Calculated properties

| formula | symmetry | functional | result | observed |
|---|---|---|---|---|
| GaAl4Sb5 | R3m | HSE06 | calculated direct gap Eg^dir 1.36 eV | Al0.8Ga0.2Sb (alloy, F-43m): band gap = 1.49 eV (300 K, cast ingot, p-type 8.6e17 to 2.8e18 cm-3, optical) |
| Ag2HgSnTeS3 | P1 | HSE06 | calculated direct gap Eg^dir 0.94 eV | - |
| Ge₂Te₃ | C2 | HSE06 | calculated direct gap Eg^dir 1.49 eV | - |
| TiNb2O6 | P42nm | HSE06 | calculated direct gap Eg^dir 0.80 eV; calculated fundamental gap including spin–orbit effects 0.78 eV | - |
| zinc blende calcium selenide | - | r2SCAN+rVV10 | calculated direct gap Eg^dir 3.74 eV | CaSe (NaCl structure, Fm-3m): smallest direct gap = 4.9 eV (2 K, at X) |
| Cu₂SnSeS₂ | Cmc2₁ | r2SCANh | calculated direct gap Eg^dir 0.59 eV; ρ 5.12 g/cm3; energy above the convex hull of competing phases 9 meV per atom | - |
| CsAgTe2 | C2/m | HSE06 | calculated direct gap Eg^dir 1.00 eV | - |
| silver chromium diselenide | R3m | HSE06 | calculated direct gap Eg^dir 1.93 eV; calculated fundamental gap including spin–orbit effects 1.10 eV | band gap = 0.5 eV (ordered layered phase, single crystal, optical conductivity from reflectivity); AgCrSe2 (R3m): smallest direct gap = 0.84 eV (film, 100 nm, optical absorption edge) |
| CdAl₄Sb₄S | I4̄ | HSE06 | calculated direct gap Eg^dir 1.66 eV | - |
| ZnSnSbP | Cc | HSE06 | calculated direct gap Eg^dir 0.93 eV | - |
| CaMo₅O₈ | P2₁/c | r2SCAN | calculated direct gap Eg^dir 0.27 eV | - |
| AgZnInTe₃ | C222 | HSE06 | calculated direct gap Eg^dir 0.98 eV | - |